Simulation summary

formula & symmetry & case & theory & computed band gap E$_g$ [eV] & experiment \\
\hline
CsCa$_2$Br$_5$ & I4/mcm & start: r²SCAN & GW (G0W0 from r2SCAN) & 7.17 & - \\
Li$_2$AlMoO$_4$ & P2/c & - & r2SCAN+U & 4.18 & - \\
Cu$_3$TeS$_3$Br & R3m & - & HSE06 & 1.90 & - \\
LaAu$_3$I$_6$ & R-3 & - & HSE06 & 3.14 & - \\
RbSc(SO4)2 & C2/m & - & an optimally tuned hybrid with spin-orbit coupling & 9.16 & - \\
CsBiOF$_2$ & Pnma & - & an optimally tuned hybrid with spin-orbit coupling & 5.38 & - \\
BeMn4S5 & P3m1 & - & r2SCAN & 1.99 & - \\
Rb2Gd4Cu4S9 & C2/m & - & r2SCAN & 1.07 & optical gap = 1.94 eV (at an unstated temperature, by diffuse reflectance) \\
HgSc2Se4 & P-1, No. 2 & - & HSE06 & 1.39 & - \\
Cs2ThBr6 & P-3m1, No. 164 & - & HSE06 & 5.26 & - \\
tungsten trioxide (WO$_3$) & P6$_3$ & - & r2SCAN+D4 & 2.79 & WO3 (P21/c): band gap = 2.7 eV (indirect) \\
WZ indium phosphide & - & start: r²SCAN & GW (G0W0 from r2SCAN) & 1.46 & InP (P63mc): band gap = 1.42 eV (nanostructure, 300 K, photoluminescence) \\
lithium monoboride (LiB) & P-42m & - & HSE06 & 0.00 & - \\
LiTl$_2$Br$_6$ & P-1 & - & HSE06 & 1.82 & - \\
double perovskite Rb$_2$NaInF$_6$ & - & - & HSE06 & 7.78 & - \\
Mn$_2$CuBe$_6$ & P-3m1 & - & HSE06 & 0.00 & - \\
SrHgSiS$_4$ & I-4 & - & DD-RSH-CAM with spin-orbit coupling & 2.88 & - \\
Fe$_2$ClF$_5$ & C2 & - & r2SCAN+U & 2.73 & - \\
TiMo$_2$B$_6$ & R-3m & - & r2SCAN & 0.00 & - \\
Rb$_2$TlScBr$_6$ & Fm-3m & - & G0W0 with spin-orbit coupling & 5.24 & - \\
Ga$_6$Te$_7$I$_4$ & Imm2 & - & HSE06 & 1.28 & - \\
BeZr$_6$Cl$_{12}$ & R-3 & - & HSE06 & 1.66 & - \\
cotunnite-type calcium chloride & - & - & vdW-DF-cx & 5.05 & CaCl2 (Pnnm): band gap = 10.5 eV (single crystal, XPS and quantum yield) \\
KCdP & P4/nmm & - & HSE06 & 1.27 & - \\
4H-barium manganite & - & - & HSE06 & 3.48 & - \\
KMg(CO$_3$)(HCO$_3$)·H$_2$O & P2$_1$/c & - & PBE0 & 7.47 & - \\
Ca$_2$MnO$_3$ & C2/c & - & r2SCAN+U & 3.36 & - \\
α-MgCl2 & R-3m & - & HSE06 & 6.94 & band gap = 9.2 eV \\
Gd5P3Se3 & Pmmm & - & PBE & 0.18 & - \\
SnGeS$_2$ & Pm & - & optB86b-vdW & 0.54 & - \\
Re3S3ICl2 & P-1 & - & PBE & 1.91 & - \\
Sn$_5$Sb$_2$Te$_8$ & P-3m1 & - & r2SCAN+rVV10 & 0.12 & - \\